Computed values

* orthorhombic MnAlSn (Pnma), -0.8% equibiaxial strain in (001): PBEsol+DMFT largest local d moment surviving at long times in the paramagnet 0.397 Bohr magnetons, maximum instantaneous local moment of a d shell 1.921 Bohr magnetons
* tetragonal Hf₂ZrTa₃Cu₂ (I4mm): BEEF-vdW near-Fermi-level density of states (DOS, window half-width ≈ 0.4 eV) 0.996 states/eV per atom, HfZr₂Cu–HfTa₂Cu mixing energy (P4/mmm endmembers as reference) 32.21 meV per atom
* tetragonal NaH₂N (P4̄2₁m): LDA average volume per atom 8.6 A^3/atom; vs measured: NaH2N (Fddd): volume 11.79 Å³/atom (diffraction)
* CdAg5 (P4/mmm): r2SCAN phonon contribution to the basal-plane electrical resistivity at 300 K 2.980 micro-ohm cm, e-ph resistivity at 300 K (I ∥ c) 2.974 micro-ohm cm, λ_e-ph 0.193, electron mean free path (EMFP) at 300 K 33.01 nm
* zinc-blende copper(II) oxide, +2.4% [110] uniaxial strain: MACE-MPA-0 (machine-learned potential) E(ε) − E(0) 0.042 meV per atom, tension-positive uniaxial stress 0.031 GPa
* orthorhombic OsOI₂ (Immm): LDA near-Fermi-level density of states (DOS, window half-width ≈ 0.2 eV) 0.387 states/eV per atom, ⟨v_F⟩ 5.766 10⁵ m/s
* LaHfNi2 (Amm2): MACE-MPA-0 (machine-learned potential) G_H 22.30 GPa, Young's modulus (Voigt–Reuss–Hill average) 60.34 GPa, Poisson's ratio (Voigt–Reuss–Hill average) 0.353, longitudinal sound velocity v_l (polycrystalline) 3.258 km s⁻¹, transverse sound velocity v_t of the polycrystalline aggregate 1.553 km s⁻¹, elastic Debye temperature θ_D 193.1 K
* Mg2CdHgZn2Te6 (P2), -1.2% biaxial strain in the (001) plane: PBEsol (remark: without LO-TO splitting) highest Γ-point phonon frequency 275 cm⁻¹
* rock-salt ZnO (Fm-3m): r²SCAN+D4 (remark: without LO-TO splitting) highest Γ-point phonon frequency 247 cm⁻¹; vs measured: ZnO (P63mc): highest zone-centre phonon 552 cm⁻¹ (the silent B1 mode, at 10 K, by inelastic neutron scattering, on a single crystal)
* MgAu2ZnAl (P3m1): SevenNet-0 (machine-learned potential) G_H 12.48 GPa, Young's modulus (Voigt–Reuss–Hill average) 35.69 GPa, c11 108.2 GPa, c12 68.21 GPa, c13 68.62 GPa, c33 136.9 GPa
* cubic PdIn₂F₆ (Fm3̄m): LDA enthalpy of formation -1.62 eV per atom
* ZnTe (F-43m), +1% uniaxial strain along [111]: r2SCAN (remark: without LO-TO splitting) highest Γ-point phonon frequency 175 cm⁻¹; vs measured: unstrained ZnTe (zinc blende, F-43m): highest zone-centre phonon 177 cm⁻¹ (single crystal, 300 K, off-resonance Raman)
* tetragonal KLaHf₂O₆ (P4/mmm), at the lattice parameters of KLaTi₂O₆: PBEsol calculated energy gap 3.58 eV
* YGaN2 (P-4m2): LDA hole effective mass (harmonic mean over directions) 1.295 mₑ, G_H 31.91 GPa, Young's modulus (Voigt–Reuss–Hill average) 89.30 GPa, c11 240.3 GPa, c12 73.49 GPa
* tetragonal digallium tritelluride (I4₁md), (001) biaxial strain, ε_∥ = +1.5%, ε_⊥ = 0: PBEsol E(ε) − E(0) 2.808 meV per atom, mean in-plane stress σ_∥ (positive = tensile) 0.839 GPa
* orthorhombic Ti₂GaP (Cmcm): PBEsol average volume per atom 15.5 A^3/atom
* Ta5Mo (C2/m): HISS average volume per atom 17.6 A^3/atom
* tetragonal CsAgHgSe₂ (I4̄m2): PET-OMat-S+D3(BJ) (machine-learned potential) average volume per atom 28.4 A^3/atom
* tetragonal BaInSiF (P4/nmm): PET-MAD-S 1.6 (machine-learned potential) G_H 22.22 GPa, Young's modulus (Voigt–Reuss–Hill average) 56.95 GPa, c11 85.15 GPa, c12 29.09 GPa, c13 31.09 GPa, c33 50.20 GPa
* trigonal La₃ScS₆ (P3m1): PET-OMAD-S+D3(BJ) (machine-learned potential) (remark: without LO-TO splitting) highest Γ-point phonon frequency 335 cm⁻¹
* trigonal Rh₃Zn₂Sb (P3̄m1): OFR2 average volume per atom 14.4 A^3/atom
* rhombohedral ordered K₁.₅Rb₀.₅Se₀.₅Te₀.₅ (R3m): RS-DDH calculated energy gap 3.80 eV
* Na3InP2 (Ibam), -2% biaxial strain in the (001) plane: PBEsol calculated energy gap 0.84 eV; vs measured: unstrained Na3InP2 (P21/c): band gap 1.37 eV (powder, UV-Vis reflectance)
* tetragonal Ir₂CoAl₃ (P4/mmm): PET-OMat-S (machine-learned potential) lowest zone-center optical phonon frequency (negative if imaginary) 94.55 cm⁻¹